DFT results

Q: What does PBEsol+SOC give for L10-ordered MnIr (ε_[001] = +0.75%, uniaxial)?
A: The magnetization M is 0.0 μB per atom.

Experimentally, AlGa3N4 (alloy, P63mc) has a band gap of 3.95 eV (film, 106 nm, 300 K, spectroscopic ellipsometry).
Q: What does DD-PBE0 give for AlGa3N4 (Amm2)?
A: The computed lowest direct band-gap energy E_dir is 3.643 eV.

Task: estimate the optPBE-vdW result for Mg2Hg3Se5 (R3m).
Answer: volume 30 Å3/atom

Task: estimate the HSE06+BSE result for BaKSeI (P4/mmm).
Answer: binding energy of the lowest zero-momentum exciton 0.553 eV, E_opt (first bright exciton) 2.658 eV and RI at 589 nm (incl. excitons) 2.337

Task: estimate the PBEsol result for ZnLa2 (Cmcm).
Answer: Θ_D (elastic) 188.0 K

Q: What does r2SCAN give for Rb2TeO2F4 (I4/m) (-2.4% uniaxial deformation along [001], cell otherwise fixed) (remark: without LO-TO splitting)?
A: The maximum zone-center phonon frequency (no LO-TO splitting) is 837 cm-1.

Q: What does HSE06 give for MgSbO3 (R-3)?
A: The computed band gap E_g is 3.0 eV.

Q: What does r2SCAN give for zinc-blende CdSe (F-43m) (-1.5% biaxial strain in the (111) plane)?
A: The strain energy is 3.867 meV atom⁻¹ and the mean in-plane stress σ_∥ (positive = tensile) is -1.305 GPa.

Task: estimate the PBEsol result for CuLaS2 (P3m1) (at 1 gigapascals) (remark: without LO-TO splitting).
Answer: maximum zone-center phonon frequency (no LO-TO splitting) 333 cm-1

Q: What does rVV10 give for ZnSbO2F (P21/m)?
A: The crystal density is 5.555 g cm⁻³, the mean nearest-neighbor separation is 2.017 Å, the unit-cell parameter a is 4.966 Å, the b is 3.941 Å, the cell parameter along the c axis is 7.277 Å and the lattice angle β of the conventional cell is 91.00 degrees.

Task: estimate the PBEsol result for Ga2InN2As (P3m1) ((10-10) plane strained biaxially by +2.4%) (remark: without LO-TO splitting).
Answer: maximum zone-center phonon frequency (no LO-TO splitting) 597 cm-1

Q: What does r²SCAN+rVV10 give for InLa3Ag2 (P4/mmm)?
A: The volume is 28 Å3/atom.

Task: estimate the r²SCAN+D3(BJ) result for BiAsSeTe2 (P2/m).
Answer: volume 30 Å3/atom

Q: What does HSE06 give for Rb2CsSbF6 (R3) (remark: without LO-TO splitting)?
A: The maximum zone-center phonon frequency (no LO-TO splitting) is 461 cm-1.

Q: What does PBEsol give for PbSi3 (C2/m)?
A: The computed band gap E_g is 0.0 eV.

In experiments on unstrained WMgO4 (P2/c), the volume is 10.98 Å³/atom (diffraction).
Q: What does SCAN+rVV10 give for huanzalaite (WMgO4) ((001) plane strained biaxially by -2%)?
A: The volume is 11 Å3/atom.